DFT results

Compound  Space group  System  experiment  Functional  Remark  Result
POF  P21  neutral F vacancy, 36-atom cell  -  HSE06+D3  -  theoretical largest spacing between adjacent energy levels near the Fermi level 2.854 eV; theoretical electronic gap between occupied and empty levels 2.854 eV; net μ_spin per cell 1 μ_B; maximum local spin moment 0.374 μ_B
HgSTe₃Zn₃  Amm2  -  -  evGW0@r2SCAN  -  theoretical largest spacing between adjacent energy levels near the Fermi level 0.876 eV; theoretical electronic gap between occupied and empty levels 0.876 eV
InGaAl2P4  I-42m  neutral Ga-on-Al antisite, 40-atom cell  -  DFT-LDA  -  theoretical largest spacing between adjacent energy levels near the Fermi level 1.566 eV; theoretical electronic gap between occupied and empty levels 1.566 eV
FIrS  R3m  Se substitutional on S (SeS), on 1 of 16 sublattice sites  -  DD-r2SCANH  -  theoretical largest spacing between adjacent energy levels near the Fermi level 2.349 eV; theoretical electronic gap between occupied and empty levels 2.349 eV
CuKMgS₂  P1̄  As substitutional on S (AsS), on 1 of 12 sublattice sites  -  HSE06 hybrid DFT  -  theoretical largest spacing between adjacent energy levels near the Fermi level 1.846 eV; theoretical electronic gap between occupied and empty levels 1.183 eV; net μ_spin per cell 1 μ_B; maximum local spin moment 0.219 μ_B
Bi₂OS₂  Ibam  -  Bi2OS2 (P4/nmm): optical gap = 0.99 eV (from a Tauc plot that assumes a direct transition, at an unstated temperature, by diffuse reflectance, on a powder)  HSE06 hybrid DFT  -  theoretical largest spacing between adjacent energy levels near the Fermi level 1.855 eV; theoretical electronic gap between occupied and empty levels 1.855 eV
Br₃PbTl  Cmcm  -  -  HSE06 hybrid DFT  -  theoretical largest spacing between adjacent energy levels near the Fermi level 3.285 eV; theoretical electronic gap between occupied and empty levels 3.285 eV
antifluorite Li₂S  Fm3̄m  Zn substitutional on Li (ZnLi), on 1 of 32 sublattice sites  -  DFT (PBEsol)  doubtful: the moment doesn't fit the electron count, so bands are partly filled on this k-mesh  theoretical largest spacing between adjacent energy levels near the Fermi level 3.103 eV; theoretical electronic gap between occupied and empty levels 0.000 eV
wurtzite MgSe  -  Hf substitutional on Mg (HfMg), on 1 of 24 sublattice sites  undoped MgSe (zinc blende, F-43m): band gap = 4.05 eV (300 K)  r2SCANh  -  theoretical largest spacing between adjacent energy levels near the Fermi level 3.290 eV; theoretical electronic gap between occupied and empty levels 0.535 eV; net μ_spin per cell 2 μ_B; maximum local spin moment 1.184 μ_B
CsCu₃S₂  P3̄m1  neutral Cu-on-S antisite defect (CuS), 36 atoms per supercell  -  LC-ωPBE  -  theoretical largest spacing between adjacent energy levels near the Fermi level 5.512 eV; theoretical electronic gap between occupied and empty levels 5.512 eV; net μ_spin per cell 1 μ_B; maximum local spin moment 0.164 μ_B
AlCu₂GaSe₄  I4̄2m  As substitutional on Se (AsSe), on 1 of 16 sublattice sites  undoped CuAl0.5Ga0.5Se2 (alloy): band gap = 2.21 eV (single crystal, 10 K, from A exciton series, wavelength-modulated reflectivity)  HSE06 hybrid DFT  -  theoretical largest spacing between adjacent energy levels near the Fermi level 0.952 eV; theoretical electronic gap between occupied and empty levels 0.000 eV
Ba₂BiNbO₆  C2/c  Sr substitutional on Ba (SrBa) (site 2 of 2), on 1 of 8 sublattice sites  Ba2BiNbO6 (double perovskite, R-3): band gap = 2.8 eV (film, 300 K, UV-vis-NIR absorption)  HISS  -  theoretical largest spacing between adjacent energy levels near the Fermi level 4.296 eV; theoretical electronic gap between occupied and empty levels 4.296 eV
SSeTe₂W₂  P3m1  neutral S-on-Se antisite defect (SSe), 24 atoms per supercell  -  evGW0@r2SCAN  -  theoretical largest spacing between adjacent energy levels near the Fermi level 0.935 eV; theoretical electronic gap between occupied and empty levels 0.935 eV
BrHIY  P6̄m2  -  -  DFT-LDA  -  theoretical largest spacing between adjacent energy levels near the Fermi level 2.769 eV; theoretical electronic gap between occupied and empty levels 2.769 eV
HP-Bi2O3  P31c  Sb substituting for Bi (3-fold site), 1 in 16  undoped Bi2O3 (α): band gap = 2.85 eV (indirect)  DSH  -  theoretical largest spacing between adjacent energy levels near the Fermi level 3.061 eV; theoretical electronic gap between occupied and empty levels 3.061 eV
Al₃As₄In₂Sb  I4̄m2  S substitutional on As (SAs) (site 2 of 2), on 1 of 12 sublattice sites  -  r2SCAN meta-GGA  -  theoretical largest spacing between adjacent energy levels near the Fermi level 0.961 eV; theoretical electronic gap between occupied and empty levels 0.000 eV
As₂Cd  I4₁22  Bi substitutional on As (BiAs), 6.25% Bi doping  undoped As2Cd (I4122): band gap = 0.99 eV (300 K, optical absorption)  AM05  -  theoretical largest spacing between adjacent energy levels near the Fermi level 0.270 eV; theoretical electronic gap between occupied and empty levels 0.270 eV
Cd₆HgS₄Se₃  R3m  Zn substitutional on Cd (ZnCd) (site 4 of 6), on 1 of 18 sublattice sites  -  HSEsol  -  theoretical largest spacing between adjacent energy levels near the Fermi level 1.232 eV; theoretical electronic gap between occupied and empty levels 1.232 eV
pseudowollastonite-type O₃SiSr  -  K substitutional on Sr (KSr) (site 2 of 2), on 1 of 6 sublattice sites  -  B3LYP  -  theoretical largest spacing between adjacent energy levels near the Fermi level 5.834 eV; theoretical electronic gap between occupied and empty levels 0.754 eV; net μ_spin per cell 1 μ_B; maximum local spin moment 0.144 μ_B
Al₂InN₂P  Cm  As substitutional on N (AsN) (site 3 of 4), on 1 of 12 sublattice sites  -  r2SCAN+D3(BJ)  -  theoretical largest spacing between adjacent energy levels near the Fermi level 0.678 eV; theoretical electronic gap between occupied and empty levels 0.678 eV
As₃Be₄Na  R3̄m  neutral O at an interstitial site (Oᵢ), 32 atoms per supercell  -  HSE06 hybrid DFT  -  theoretical largest spacing between adjacent energy levels near the Fermi level 1.291 eV; theoretical electronic gap between occupied and empty levels 1.291 eV
y-O₇Si₂Y₂  -  B substitutional on Si (BSi) (site 1 of 2), on 1 of 8 sublattice sites  -  HISS  -  theoretical largest spacing between adjacent energy levels near the Fermi level 4.488 eV; theoretical electronic gap between occupied and empty levels 3.336 eV; net μ_spin per cell 1 μ_B; maximum local spin moment 0.396 μ_B
Cl₆LiNa₂Tl  R3  Pb substitutional on Na (PbNa) (site 1 of 2), on 1 of 6 sublattice sites  -  HSE06 hybrid DFT  -  theoretical largest spacing between adjacent energy levels near the Fermi level 2.066 eV; theoretical electronic gap between occupied and empty levels 0.983 eV; net μ_spin per cell 1 μ_B; maximum local spin moment 0.331 μ_B
Se₄TeZr  P2/m  -  -  HSE06+D3(BJ)  -  theoretical largest spacing between adjacent energy levels near the Fermi level 1.165 eV; theoretical electronic gap between occupied and empty levels 1.165 eV
Al₃P₂Sb  P3m1  -  -  HSE06 hybrid DFT  -  theoretical largest spacing between adjacent energy levels near the Fermi level 0.940 eV; theoretical electronic gap between occupied and empty levels 0.940 eV
Cd₃S₄Zn  P3m1  -  -  HSE06 hybrid DFT  -  theoretical largest spacing between adjacent energy levels near the Fermi level 2.270 eV; theoretical electronic gap between occupied and empty levels 2.270 eV
Ni₂O₄Si  Fd3̄m  -  Ni2O4Si (Pnma): ordered moment = 2.08 μB (for Ni, the larger of two sites' moments, at 2 K, by neutron diffraction, on a powder)  HSE06 hybrid DFT  -  theoretical largest spacing between adjacent energy levels near the Fermi level 4.653 eV; theoretical electronic gap between occupied and empty levels 4.653 eV; maximum local spin moment 1.742 μ_B
In2PAs  P3m1  Sb substituting for P (site 3 of 4), 1 in 12  -  DD-r2SCANH  -  theoretical largest spacing between adjacent energy levels near the Fermi level 0.856 eV; theoretical electronic gap between occupied and empty levels 0.856 eV
CaCdI₄  C2/m  neutral I-on-Ca antisite defect (ICa), 36 atoms per supercell  -  HSE06+D3(BJ)  -  theoretical largest spacing between adjacent energy levels near the Fermi level 1.381 eV; theoretical electronic gap between occupied and empty levels 1.189 eV; net μ_spin per cell 3 μ_B; maximum local spin moment 1.193 μ_B
ClF₄K₅  R3̄m  -  -  DFT-LDA  -  theoretical largest spacing between adjacent energy levels near the Fermi level 4.179 eV; theoretical electronic gap between occupied and empty levels 4.179 eV
Ca₂O₄Sn  Pbam  Gd substitutional on Ca (GdCa), on 1 of 8 sublattice sites  undoped Ca2O4Sn (Pbam): band gap = 5.05 eV  HSE06 hybrid DFT  -  theoretical largest spacing between adjacent energy levels near the Fermi level 3.881 eV; theoretical electronic gap between occupied and empty levels 0.000 eV
F₃GaH₃N  C2  As substitutional on N (AsN), on 1 of 6 sublattice sites  -  r2SCAN+SOC  -  theoretical largest spacing between adjacent energy levels near the Fermi level 4.849 eV; theoretical electronic gap between occupied and empty levels 4.849 eV